γ-Ge3N4 in Fd-3m by Hartree-Fock (remark: without LO-TO splitting) => ω_max(Γ) 980 1/cm; vs experiment: highest zone-centre phonon 854 cm⁻¹ (polycrystal, Raman)
Ti2AlSn in I-4m2 by optPBE-vdW => DOS within ~0.2 eV of E_F 0.703 states/eV per atom, Fermi velocity averaged over the Fermi surface 3.140 10⁵ m/s
Ge1 La1 Pt1 in #194 by MS1 => DOS within ~0.2 eV of E_F 0.924 states/eV per atom
MgBeGe2P4 in I-4, -1% biaxial strain in the (110) plane by DFT-HSE06 => min. optical phonon freq. at Γ (imag. as negative) 122.6 1/cm
Ag1 Au1 In2 Zr8 in #12 by DFT-r2SCAN (remark: without LO-TO splitting) => ω_max(Γ) 215 1/cm
Ag2 K1 P1 S4 in #121 by PET-OMat-S+D3(BJ) (machine-learned potential) => min. optical phonon freq. at Γ (imag. as negative) 17.08 1/cm
As1 Hf2 Ti2 in #164 by DFT-HSE06 => calculated E_g 0.00 eV
B5 N4 P1 in #82 by PET-OMAD-S (machine-learned potential) => C44 333.8 GPa, Poisson's ratio ν_H in the Hill approximation 0.136, Vickers hardness (empirical model) 42.28 GPa, longitudinal sound speed in the polycrystalline material 14.04 km s⁻¹, transverse elastic wave velocity in the polycrystal 9.118 km s⁻¹, Θ_D (elastic) 1560 K